Simulation summary

[HSE06 hybrid DFT] strontium titanium tin oxide (Sr3Ti2SnO9) (P-3m1): theoretical Eg (direct) = 4.264 eV
[HSE06+D3(BJ)] CdI2-type SiS2 (P-3m1), +2.25% uniaxial strain along [11-20], other dimensions held: theoretical Eg (direct) = 2.829 eV, E_strain = 5.825 meV atom⁻¹, uniaxial stress σ (positive in tension) = 4.819 GPa
[PBE0] barium vanadium oxide (Ba3V2O8) (R-3m): theoretical Eg (direct) = 6.325 eV [experimental value: band gap 3.57 eV (powder, UV-vis diffuse reflectance)]
[GGA-PBEsol] FrAu2CuTe2 (C2/m): theoretical Eg (direct) = 0.773 eV
[HSEsol] YAl2N3 (Imm2): theoretical Eg (direct) = 2.886 eV
[HSE06 hybrid DFT] hafnium lead oxide (Hf3PbO8) (Immm), -3% biaxial strain in (001), no Poisson relaxation: theoretical Eg (direct) = 3.599 eV
[HSE06 hybrid DFT] ordered ZnGe0.5Si0.5N2 (I-42m), uniaxial strain ε = -1% along [001]: theoretical Eg (direct) = 3.314 eV
[PBEsol+D3(BJ)] ordered AgGaS1.5Te0.5 (C2), +1.5% (001) biaxial strain: theoretical Eg (direct) = 0.666 eV
[r2SCAN+rVV10] tetradymite (Bi2Te2S) (R-3m), -3% uniaxial strain along [11-20], other dimensions held: theoretical Eg (direct) = 0.569 eV [experimental value: unstrained Bi2Te2S (R-3m): band gap 0.22 eV (polycrystal, from the Seebeck coefficient against temperature)]
[HISS] InGaAlAs3 (Pmm2): theoretical Eg (direct) = 1.678 eV
[r2SCAN meta-GGA] ordered Hf0.5Zr0.5GeO4 (Cmmm): theoretical Eg (direct) = 2.120 eV
[evGW0@r2SCAN] montroydite (HgO) (Pnma), +2% biaxial strain in the (001) plane, other dimensions held: theoretical Eg (direct) = 3.241 eV
[GW (G₀W₀@PBE)] zinc blende SZn: theoretical Eg (direct) = 3.366 eV [experimental value: band gap 3.54 eV (sphalerite, 298 K)]
[GW (G₀W₀@r2SCAN)] scandium hafnium tantalum oxide (ScHfTaO6) (P42nm), uniaxial strain ε = +4.5% along [100]: theoretical Eg (direct) = 5.264 eV
[HISS] ordered SnSe0.75Te0.25 (R-3m), lattice parameters set to Pb4Se3Te values: theoretical Eg (direct) = 0.194 eV
[HISS] calcium tantalum oxide (Ca2Ta2O7) (C2/m): theoretical Eg (direct) = 7.287 eV
[ωB97X] Ga2AlPAs2 (P3m1), at 8 GPa: theoretical Eg (direct) = 7.061 eV
[revPBE0] As2O8SrZr (C2/m): theoretical Eg (direct) = 6.231 eV
[HSE06 hybrid DFT] ordered Sn0.5Si0.5O2 (I-4), +3% (001) biaxial strain: theoretical Eg (direct) = 5.363 eV, E_strain = 2.411 meV atom⁻¹, mean biaxial stress (tension positive) = 0.924 GPa
[HSE06 hybrid DFT] ordered Mg0.5Cd0.25Zn0.25Se (P-4m2), +1% (110) biaxial strain: theoretical Eg (direct) = 2.601 eV
[PBEsol0] BrCl2K (R-3m): theoretical Eg (direct) = 4.846 eV
[rSCAN] sodium hafnium nitride (NaHf2N3) (P-3m1): theoretical Eg (direct) = 3.082 eV
[HSE06 hybrid DFT] rubidium magnesium arsenide (RbMg4As3) (P4/mmm), lattice parameters set to RbMg4Sb3 values: theoretical Eg (direct) = 1.624 eV
[r2SCAN meta-GGA] In2Al4P3As3 (P3m1), -2% biaxial strain in the (0001) plane: theoretical Eg (direct) = 1.319 eV
[HSE06 hybrid DFT] Zn2Cd3S3Se2 (R3m): theoretical Eg (direct) = 1.549 eV
[GGA-PBEsol] scandium gallium nitride (Sc2GaN3) (P-3m1), +1% (0001) biaxial strain: theoretical Eg (direct) = 1.983 eV
[GW (G₀W₀@HSE06)] Ge2Si (P3m1), -2.25% biaxial strain in the (0001) plane, other dimensions held: theoretical Eg (direct) = 2.045 eV
[GGA-PBEsol] PdGeF6 (R-3m): theoretical Eg (direct) = 1.408 eV
[DFT-LDA] Hg2Zn3S5 (R3m): theoretical Eg (direct) = 0.664 eV
[HSE06 hybrid DFT] FeSeS (Pmn21): theoretical Eg (direct) = 2.520 eV
[DD-r2SCANH] ordered Si0.5Ge0.5 (P-6m2), +3.6% shear, axes [0001] and [11-20]: theoretical Eg (direct) = 1.211 eV
[GGA-PBEsol] RuGa2 (Fddd), at 9 GPa: theoretical Eg (direct) = 1.059 eV